{"compound": "Ba2TiRuO6", "space_group": "Pmm2", "method": "PBEsol", "volume [Å³ per atom]": 12.6}
{"compound": "Ba2SrZr2SnO9", "space_group": "P3m1", "system": "under biaxial strain of +2% in the (0001) plane", "method": "PBE", "volume [Å³ per atom]": 15.2}
{"compound": "Pt2Pd3Ge2Sn3", "space_group": "P3m1", "method": "LDA", "volume [Å³ per atom]": 19.4}
{"compound": "RbVOF4", "space_group": "Pnma", "method": "PBE+U", "volume [Å³ per atom]": 17.3}
{"compound": "rhombohedral GeSe", "method": "PBEsol", "volume [Å³ per atom]": 21.7, "lab value": "GeSe (Pnma): volume = 22.57 Å³/atom (diffraction)"}
{"compound": "Cr8Ni12B6Sn3", "space_group": "Fm-3m", "method": "PBE", "volume [Å³ per atom]": 10.9}
{"compound": "Y2ScInN4", "space_group": "Cm", "system": "under biaxial strain of +1% in the (001) plane", "method": "PET-OMAD-S (machine-learned potential)", "volume [Å³ per atom]": 13.3}
{"compound": "LiCu4PSb2", "space_group": "P4/mmm", "method": "PBEsol", "volume [Å³ per atom]": 20.0}
{"compound": "YPb3", "space_group": "Pm-3m", "method": "PET-OMat-S (machine-learned potential)", "volume [Å³ per atom]": 29.4, "lab value": "volume = 28.05 Å³/atom (diffraction)"}
{"compound": "Fe5CoSe6", "space_group": "P-3m1", "system": "uniaxial [11-20] strain of -0.75%", "method": "PBE", "volume [Å³ per atom]": 15.8}
{"compound": "CaPbTe2", "space_group": "P4/mmm", "method": "PET-OMAD-S (machine-learned potential)", "volume [Å³ per atom]": 32.5}
{"compound": "Ni9Ga3C", "space_group": "P4/mmm", "system": "-0.75% biaxial strain in the (001) plane", "method": "PET-OMat-S (machine-learned potential)", "volume [Å³ per atom]": 11.1}
{"compound": "A15 Mo3Ga", "method": "PET-OMat-S (machine-learned potential)", "volume [Å³ per atom]": 15.2, "lab value": "volume = 15.06 Å³/atom (65 K, diffraction)"}
{"compound": "Hf3ZrO8", "space_group": "I-42m", "method": "PBE", "volume [Å³ per atom]": 11.4}
{"compound": "SnGe2O6", "space_group": "C222", "system": "pressure: 2.5 GPa", "method": "r2SCAN", "volume [Å³ per atom]": 17.8}
{"compound": "InAu2PbSn2", "space_group": "R3m", "method": "PBEsol", "volume [Å³ per atom]": 25.1}
{"compound": "Mg3SnS2Te2", "space_group": "P4/mmm", "method": "PBEsol", "volume [Å³ per atom]": 23.7}
{"compound": "PbGe4", "space_group": "I-4m2", "method": "PBEsol", "volume [Å³ per atom]": 26.2}
{"compound": "Pd3Ni5Si8", "space_group": "Pm", "method": "MACE-MPA-0 (machine-learned potential)", "volume [Å³ per atom]": 13.1}
{"compound": "SrRuO3", "space_group": "Imma", "system": "under biaxial strain of -1.5% in the (001) plane", "method": "PBEsol", "volume [Å³ per atom]": 11.7, "lab value": "unstrained SrRuO3 (Pnma): volume = 12.08 Å³/atom (diffraction)"}
{"compound": "γ-TiAl", "space_group": "P4/mmm", "method": "r2SCAN+rVV10", "volume [Å³ per atom]": 16.0}
{"compound": "PtTe", "space_group": "P42/mmc", "method": "r2SCAN", "volume [Å³ per atom]": 26.6, "lab value": "PtTe (P63/mmc): volume = 19.93 Å³/atom (diffraction)"}
{"compound": "Ba2ZrTiO6", "space_group": "Fm-3m", "method": "PBE+U", "volume [Å³ per atom]": 14.2}
{"compound": "CaFCl", "space_group": "F-43m", "method": "PET-OMat-S (machine-learned potential)", "volume [Å³ per atom]": 20.2, "lab value": "CaFCl (P4/nmm): volume = 17.23 Å³/atom (diffraction)"}